DFT results

crystal, symmetry, case, measured, functional, remark, result
CuGaBr4 (copper gallium bromide), C2/m, -1% strain applied along the [010] axis, -, PBE+D3(BJ), -, total energy per atom referenced to zero strain 0.611 meV atom⁻¹
TaWC (tantalum tungsten carbide), P3m1, -, -, PET-OMat-S (machine-learned potential), without LO-TO splitting, highest phonon wavenumber at q = 0 (without LO–TO splitting) 652 cm^-1
HfSiO4, R-3m, -, "HfSiO4 (I41/amd): formation enthalpy = -2050 kJ/mol (powder, 298 K, drop solution calorimetry)", r2SCAN, -, formation enthalpy -2.70 eV/atom
PbSi2Ge3, C2221, -, -, MACE-MPA-0 (machine-learned potential), -, formation enthalpy 0.16 eV/atom
Ca2SbTaO6, P4/mmm, -, -, r2SCAN, -, density 5.724 g/cm³; nearest-neighbor distance averaged over all atoms 2.189 angstrom; lattice constant a 4.111 angstrom; lattice parameter c 8.221 angstrom; mean Ca-site bond distance (CN = 12) 2.908 angstrom
La-Cr-Ni compound La2Cr7Ni, I41md, -, -, PBE, -, net spin moment 0.00 μB/atom
Pb4HgSe5 (lead mercury selenide), I4/mmm, -, -, PBEsol, doubtful, N(E) within ~0.2 eV of EF 0.078 states/eV per atom
SnCO4, P2, -, -, SevenNet-0 (machine-learned potential), without LO-TO splitting, highest phonon wavenumber at q = 0 (without LO–TO splitting) 1348 cm^-1
Nb-Ni-Ag compound Nb2Ni3Ag, R-3m, -, -, PBE, -, net spin moment 0.27 μB/atom
Ba2LaRuO6 (barium lanthanum ruthenium oxide), P-1, "+2% strain along the [100] axis, no transverse cell relaxation", -, PBEsol, -, nearest-neighbor distance averaged over all atoms 2.157 angstrom; min. Ru–1NN distance 1.960 angstrom; longest Ru–X distance (X = first-shell neighbor) 1.966 angstrom
Ba2SrTi3O9 (barium strontium titanium oxide), P4mm, -, -, PBE, -, formation enthalpy -3.11 eV/atom
Ag2ClI, Amm2, -, -, PBE, doubtful, N(E) within ~0.2 eV of EF 0.027 states/eV per atom
PbHgBr4, -, "sheet, on the lattice of CdHgBr4", -, PBEsol, -, calculated Eg (direct) 2.277 eV
BeZn4S5 (beryllium zinc sulfide), I-4m2, -, -, LAK, -, calculated band-gap energy 3.48 eV
ordered Cd0.875Hg0.125S, Cm, "+2% (010) biaxial strain, out-of-plane dimension fixed", -, LDA, -, calculated Eg (direct) 0.750 eV
ferroelectric orthorhombic hafnia, -, -, HfO2 (P21/c): volume = 11.53 Å³/atom (diffraction), PBEsol, -, volume per atom 11.0 Å³ per atom
CuCo2AuSn2, P-3m1, -, -, r2SCAN, doubtful: it includes the strain energy of another functional's geometry, formation enthalpy 0.24 eV/atom
L12 MnNi3, -, biaxially strained by -2.25% in the (001) plane, unstrained MnNi3 (Pm-3m): volume = 11.60 Å³/atom (diffraction), MEAM (force field), -, volume per atom 11.1 Å³ per atom
Ge2BiSbTe5, Cm, -, -, PBEsol, -, volume per atom 30.5 Å³ per atom
MoSe2 (molybdenum diselenide), -, nanosheet, -, MS2, -, ionization potential (IP) 5.47 eV
CdHgZnTe3 (cadmium mercury zinc telluride), P3m1, -, -, PBE, -, formation enthalpy -0.34 eV/atom
hexagonal cadmium sulphide, -, -, band gap = 2.42 eV (bulk), PW91, -, calculated band-gap energy 1.16 eV
Si5C3, P-43m, -, -, PBEsol+D3, -, softest optical mode frequency at q = 0 (negative if unstable) 238.8 cm^-1
Ca3ZnO4 (calcium zinc oxide), Imm2, -, -, rigid-ion Morse (force field), doubtful: it relaxed to a cell whose proportions differ from the given one's by over 8%, volume per atom 15.3 Å³ per atom
ordered Ga0.75Al0.25As, P3m1, +1.5% strain applied along the [0001] axis, -, MACE-MPA-0+D3(BJ) (machine-learned potential), -, softest optical mode frequency at q = 0 (negative if unstable) 50.09 cm^-1
TaVRu2, P4/mmm, -2.25% biaxial strain in the (001) plane, -, PBEsol, -, volume per atom 14.1 Å³ per atom
SrHCl, P4/nmm, -, -, PBE+D3(BJ), -, softest optical mode frequency at q = 0 (negative if unstable) 100.2 cm^-1; ⟨ε∞⟩ 3.584; polarization-averaged long-wavelength refractive index 1.893; ne − no -0.002
NaCrO2 (sodium chromite), C2/m, "+3% (001) biaxial strain, out-of-plane dimension fixed", -, PBEsol, -, directional harmonic mean hole mass ⟨1/mh*⟩⁻¹ 2.458 m₀; maximum spin magnetic moment on a single atom 2.736 Bohr magnetons; total energy per atom referenced to zero strain 17.46 meV atom⁻¹; average of the two in-plane principal stresses (tension taken as positive) 9.225 GPa
ordered InGa0.5Al0.5O3, R3, -, -, HSE03, -, calculated Eg (direct) 3.751 eV
Hg3B2Ge3C2, P-6m2, -, -, LDA, -, N(E) within ~0.2 eV of EF 0.283 states/eV per atom
AuMn2NiO4 (gold manganese nickel oxide), Pmmm, -, -, LDA, -, net spin moment 1.09 μB/atom
NaBiTi2O6 (bismuth sodium titanate), P4mm, -, -, PW91, doubtful, directional harmonic mean hole mass ⟨1/mh*⟩⁻¹ 1.544 m₀